We ran DFT-r2SCAN on La₂Cu₂O₅ (P4₂/m, tetragonal) (300 K) and found that its lattice component of thermal conductivity (κ_l) is 6.7 W/m-K, its isotope-pure lattice thermal conductivity (LTC) is 6.7 W/m-K, its lattice thermal conductivity including grain-boundary scattering (100 nm grains) is 4.2 W/m-K, its phonon thermal diffusivity D_ph is 2.6 mm²/s, its isochoric heat capacity Cv is 2.56 MJ/(m³ K) and its heat-capacity-weighted anharmonic linewidth (% of frequency) is 1.9.
When Ir2Si (Pnma) is calculated with DFT-r2SCAN, the a-axis CTE at 300 K is 10.4 10⁻⁶/K, the axial thermal expansivity (1/b)(db/dT) at 300 K is 5.5 10⁻⁶/K and the α_c(300 K) is 5.1 10⁻⁶/K. As measured, Ir2Si (Pnma) has a linear thermal expansion coefficient of 9.37 10⁻⁶/K (powder, 298 to 1373 K, high-temperature X-ray diffraction).
When Zr₂Mo₂C₃ (C2/m, monoclinic) is calculated with DFT-r2SCAN, the superconducting gap parameter Δ is 0.29 meV, the relative spread of the superconducting gap is 38 %, the λ_L is 60 nm, the coherence length is 210 nm, the phonon-enhanced Sommerfeld coefficient is 10 mJ/(K² mol of formula units) and the sum of the spin-up and spin-down DOS at the Fermi energy is 0.42 per eV per atom.
When YNi₄As₂ (P4₂/mnm, tetragonal) is calculated with DFT-r2SCAN, the E_form is -0.65 eV atom⁻¹.